Sr$_3$Ti$_2$SnO$_9$ [P$\bar{3}$m1, No. 164] by DFT-HSE06 -> calculated bandgap energy 4.15 eV
B$_2$AsP [P$\bar{4}$m2, No. 115] by DFT-PBEsol -> calculated bandgap energy 0.91 eV
Al$_2$PBi [I$\bar{4}$2d, No. 122], -3% strain applied along the [001] axis by DFT-PBEsol -> calculated bandgap energy 0.62 eV
SbInTe2 [R-3m] by WC -> calculated bandgap energy 0.00 eV
CsKS [R$\bar{3}$m, No. 166], lattice fixed to that of CsRbS by DFT-HSE06 -> calculated bandgap energy 2.86 eV
Be$_2$Sn$_2$P$_3$As [C2, No. 5], -1.2% biaxial strain parallel to (001) by DD-r2SCANH -> calculated bandgap energy 1.54 eV
CaYSbS [R3m] by DFT-HSE06 (remark: doubtful) -> calculated bandgap energy 0.20 eV
cubic antiperovskite Ca$_3$GeO by SCAN0 -> calculated bandgap energy 1.20 eV [experiment: Ca3GeO (Imma): optical gap 0.8 eV (from a Tauc plot for a direct gap, at room temperature, by diffuse reflectance, on a pressed powder)]
ZrTaW$_8$ [P$\bar{1}$, No. 2] by rev-vdW-DF2 -> calculated bandgap energy 0.00 eV
hcp Rb by DFT-HSE06 -> calculated bandgap energy 0.00 eV [experiment: Rb (Im-3m): band gap 0 eV (a metal, no gap)]
Li3AgCl4 [R3m] by DFT-HSE06 -> calculated bandgap energy 4.22 eV
ordered HgS$_{0.2}$Se$_{0.8}$ [I$\bar{4}$, No. 82], lattice fixed to that of Cd$_5$SSe$_4$ by DFT-HSE06 -> calculated bandgap energy 0.00 eV
MgYNO [Pmc2$_1$, No. 26], lattice fixed to that of MgLaNO by DD-RSH-CAM -> calculated bandgap energy 3.17 eV
ZnReO3 [R-3] by evGW@r2SCAN -> calculated bandgap energy 1.38 eV
Au$_3$SeF$_2$ [Immm, No. 71] by DFT-HSE06 -> calculated bandgap energy 0.00 eV
Au$_2$Ag$_3$ [R$\bar{3}$m, No. 166], lattice fixed to that of Ni$_2$Ag$_3$ by DFT (LDA) -> calculated bandgap energy 0.00 eV